NpAl3 in Pm-3m by HSE06 (remark: not the ground state) -> average DOS within approximately ±0.2 eV of the Fermi level 0.701 states/eV per atom, electron spin polarization in an energy window around EF 61.93 %, largest local spin magnetic moment μ_spin 3.248 μ_B; vs observed: ordered moment 1.3 μB (polycrystal, for Np, neutron diffraction and 237Np Mössbauer spectroscopy)
Zr4Ru2NiGa in R-3m, No. 166, -0.8% uniaxial strain along [0001] by PBEsol -> average DOS within approximately ±0.2 eV of the Fermi level 0.803 states/eV per atom, strain energy 0.490 meV/atom, longitudinal stress in uniaxial tension (+) or compression (−) -0.990 GPa